Computed values

Q: What does HSE06 give for Bi2VSbO8 (space group I-4, tetragonal) (1 + 1 superlattice)?
A: The formation energy is -1.62 eV per atom.

Task: estimate the rSCAN result for HfZrGa2Sn4 (space group Cmmm, orthorhombic) (1 + 1 superlattice) (remark: doubtful: differences from other cells or methods may come from unequal k-meshes, smearings or other settings).
Answer: density of states within about 0.4 eV of the Fermi level 0.568 states/eV per atom

Task: estimate the PET-OMat-S (machine-learned potential) result for ZrNb2N (space group P4/nmm, tetragonal).
Answer: volume 15.6 Å³ per atom

Measurements on NbAs (I41md) find a volume of 17.39 Å³/atom (diffraction).
Q: What does r2SCAN give for NbAs (space group I41md, tetragonal)?
A: The volume is 17.6 Å³ per atom.